Calculated properties

As measured, Na2Cu(SO4)2·2H2O (P21/c) has a volume of 10.13 Å³/atom (diffraction).
Q: What does r2SCAN+U give for kröhnkite (Na$_{2}$Cu(SO$_{4}$)$_{2}$·2H$_{2}$O)?
A: The cell volume per atom is 10.0 A^3/atom.